We ran HSE06 on Sr3Ir2O9 (space group R-3c, no. 167) and found that its computed Eg is 2.31 eV.
We ran HSE06 with spin-orbit coupling on YB3O6 (space group C2) and found that its computed Eg is 6.75 eV.
When Cd2SnSiP4 (space group I-4) is calculated with HSE06, the computed Eg is 2.03 eV.
We ran DD-RSH-CAM with spin-orbit coupling on BiNbO4 (space group Pnna) and found that its computed Eg is 4.75 eV. As measured, it has a band gap of 3.08 eV (powder, diffuse reflectance).
When spinel MgAl2S4 is calculated with GW (G₀W₀@r2SCAN), the computed Eg is 4.25 eV. As measured, MgAl2S4 (Pnma) has a band gap of 4.14 eV (single crystal, 300 K, optical energy gap).
We ran HSEsol on RbGe26Te27 (space group Fm-3m, no. 225) (treated as non-magnetic) and found that its computed Eg is 0.00 eV.
When melilite-type Na2ZnV2O7 is calculated with G0W0 with spin-orbit coupling, the computed Eg is 6.02 eV.
We ran HSE06 with spin-orbit coupling on ordered In0.75Al0.25As (space group P-43m, no. 215) and found that its computed Eg is 0.92 eV.
When PmCd2Sn (space group P4/mmm, no. 123) is calculated with r2SCAN (remark: 4f levels left out), the computed Eg is 0.00 eV.
When K2B4O5(OH)4·H2O (space group P-1, no. 2) is calculated with HSE06, the computed Eg is 7.10 eV.
We ran HSE06 on AlSi31O64 (space group C2, no. 5) and found that its computed Eg is 0.69 eV.
We ran r2SCAN on Rh6Pd5 (space group P-1, no. 2) and found that its computed Eg is 0.00 eV.
When Nd3Si2S8Br (space group C2/c, no. 15) is calculated with HSE06 (remark: 4f levels left out), the computed Eg is 3.66 eV.
When ThNbN3 (space group Cmcm, no. 63) is calculated with HSE06, the computed Eg is 1.95 eV.
We ran GW (G₀W₀@r2SCAN) on Al2SeO6 (space group Pnnm, no. 58) (start: r²SCAN) and found that its computed Eg is 5.95 eV.
We ran HSE06 on ScInTe3 (space group R3m, no. 160) and found that its computed Eg is 1.12 eV.
We ran HSE06 on HgGa4As4S (space group R3m, no. 160) and found that its computed Eg is 1.16 eV.
When Y2SiS (space group Cmcm) is calculated with HSE06, the computed Eg is 0.00 eV.
When Tl2MgSiTe4 (space group I-42m) is calculated with G0W0 with spin-orbit coupling, the computed Eg is 1.31 eV.
When calcite-type ScBO3 is calculated with HSE06, the computed Eg is 6.34 eV.
We ran HSE06 on NaCl-type SnTe and found that its computed Eg is 0.25 eV. Experiment gives it a band gap of 0.3 eV (NaCl type).
When CuAu-ordered CuGaTe2 is calculated with HSE06, the computed Eg is 0.70 eV. As measured, CuGaTe2 (I-42d) has a band gap of 1.24 eV (300 K, p-type).
When Lu4Hf3O12 (space group P-1, no. 2) is calculated with HSE06, the computed Eg is 6.17 eV.
When ordered Mg0.75Hg0.25Te (space group P-43m, no. 215) is calculated with HSE06, the computed Eg is 1.99 eV.
We ran HSE06 on K16Na16TiO3(TeO3)15 (space group P3) and found that its computed Eg is 4.29 eV.
We ran r2SCAN on NdNiO2 (space group P4/mmm) (remark: 4f levels left out) and found that its computed Eg is 0.00 eV.
When CaAlSiH (space group P3m1, no. 156) is calculated with HSE06, the computed Eg is 0.89 eV.
When sulvanite Cu3VS4 (space group P-43m, no. 215) is calculated with DD-r2SCANH with spin-orbit coupling, the computed Eg is 2.14 eV. Experiment gives it a band gap of 1.55 eV (powder, optical spectroscopy).
When Sr2AlO3Br (space group P4/nmm, no. 129) is calculated with HSE06, the computed Eg is 5.17 eV.
We ran HSE06 on tetragonal double perovskite Ba2HoTaO6 (remark: 4f levels left out) and found that its computed Eg is 5.06 eV.
We ran HSE06 on CuSbSe (space group Pnma) and found that its computed Eg is 0.49 eV.
We ran HSE06 on TaSb3O7 (space group C2221) and found that its computed Eg is 2.12 eV.